At the PET-MAD-S 1.6 (machine-learned potential) level, CdZn₂Te₃ (space group P3m1) (2 GPa) shows a volume of 29.4 Å³/atom.
According to PBE, Ca₂PF (space group P-3m1) has a formation energy of -1.89 eV/atom.
At the PET-OMat-S (machine-learned potential) level, Ta₂W₃CN₄ (space group P-6m2) (ε_biax = +1% in the (11-20) plane) shows an energy relative to the unstrained cell of 4.304 meV/atom and a mean in-plane stress, positive in tension of 6.404 GPa.
According to PET-OMAD-S (machine-learned potential), GaAl2N3 (space group P3m1) has a formation energy of -1.20 eV/atom.
At the r²SCAN level, L10 FeNi (space group P4/mmm) (-2% uniaxial strain along [110]) shows a calculated band gap of 0.00 eV.
At the PBE level, CaMn2PAs (space group P3m1) (at 8 GPa) shows a largest spin moment on one atom of 2.983 μB.
Measurements on Li2CO3 (C2/c) find an optical gap of 7.5 eV (roughly, between 7.1 and 7.6 eV by the onset's assumed shape, at 295 K, by reflection electron energy loss spectroscopy). At the mBJ level, Li2CO3 (space group C2/m) shows a calculated smallest direct gap of 6.969 eV.
According to PBEsol, ordered W₀.₅Mo₂.₅CrN₄ (space group Cm) has a volume of 9.4 Å³/atom.
According to rev-vdW-DF2, Pt2ZnSn (space group F-43m) has a volume of 17.3 Å³/atom.
According to r²SCAN+SOC, S (space group P3₁21) has a calculated smallest direct gap of 2.887 eV.
At the PBEsol level, WHfO4 (space group P2/c) shows a formation energy of -2.70 eV/atom.
At the PBE level, Li₃SI (space group R3) shows a hole mass (harmonic mean over directions) of 0.767 m_e, a shear modulus (Hill average) of 15.73 GPa, a Young's modulus (Hill average) of 39.20 GPa, an elastic constant C11 of 46.77 GPa and an elastic constant C12 of 13.17 GPa.
At the SevenNet-l3i5 (machine-learned potential) level, Cu2SnSiO4 (space group P-3m1) shows an elastic constant C44 of 27.17 GPa.
According to EAM (force field), B2 CuZr ((111) in-plane biaxial strain of +3%, no out-of-plane cell relaxation) (remark: without LO-TO splitting) has a highest zone-center phonon of 192 cm-1.
According to HSE06@PBE, Ag2TaSbO6 (space group R-3) has a calculated smallest direct gap of 3.447 eV.
At the HSE06@PBE level, ZrSi2O6 (space group C222) (-3% uniaxial strain along [010], other dimensions held) shows a calculated smallest direct gap of 7.019 eV.
According to PBE, LaLuCO (space group R3m) (remark: without LO-TO splitting) has a highest zone-center phonon of 530 cm-1.
Experiment gives MgO (Fm-3m) a Young's modulus of 332 GPa (Kodak Irtran 5). Experiment gives MgO (cubic, Fm-3m) a shear modulus of 130.3 GPa. According to r²SCAN, MgO (space group Pm-3n) has a shear modulus (Hill average) of 36.79 GPa, a Young's modulus (Hill average) of 98.84 GPa and an energy relative to the rocksalt structure of 202.1 meV/atom.
According to PET-OMAD-S (machine-learned potential), ordered Mo₀.₅W₀.₅O₂ (space group Cmmm) has a bulk modulus of 277 GPa.
According to PBE, CuAlTe2 (space group R-3m) has a density of states within about 0.2 eV of the Fermi level of 0.472 states/eV per atom and a mean Fermi velocity of 5.579 10⁵ m/s.
According to LDA, Al₃Nb₃N₈ (space group P-6) (15 GPa) has a lattice constant a of 7.909 Å, a lattice constant c of 3.182 Å, a density of 4.544 g/cm³ and a mean distance to the nearest neighbour of 1.818 Å.
According to AM05, WC-type NbN has a density of states within about 0.2 eV of the Fermi level of 0.119 states/eV per atom and an energy relative to the wurtzite structure of -456.9 meV/atom.
At the PBE0@PBE level, MgSn₃O₄ (space group Cm) shows a calculated band gap of 2.50 eV.
At the GFN1-xTB (tight binding) level, SnSi₅ (space group P-3m1) (remark: without LO-TO splitting) shows a highest zone-center phonon of 469 cm-1.